First-principles data

[HSE06@PBE] defect chalcopyrite cadmium thiogallate (I4̄), [100] axis strained uniaxially by +3%: calculated min. direct gap = 3.086 eV [experiment: unstrained CdGa2S4 (thiogallate, I-4): smallest direct gap = 3.25 eV (300 K, forbidden transition, optical)]
[PET-OMAD-S+D3(BJ) (machine-learned potential)] alpha-lead(IV) oxide (Pbcn), (100) plane strained biaxially by -1%: volume per atom = 13.3 Å³/atom [experiment: unstrained PbO2 (Pbcn): volume = 13.49 Å³/atom (diffraction)]
[rev-vdW-DF2] hexagonal rhenium diboride: density of states within about 0.2 eV of the Fermi energy = 0.209 states/eV per atom
[PET-OMat-S (machine-learned potential)] NbWCN (Pmm2), (010) plane strained biaxially by -1.5% (remark: without LO-TO splitting): highest optical phonon frequency at Γ = 688 cm⁻¹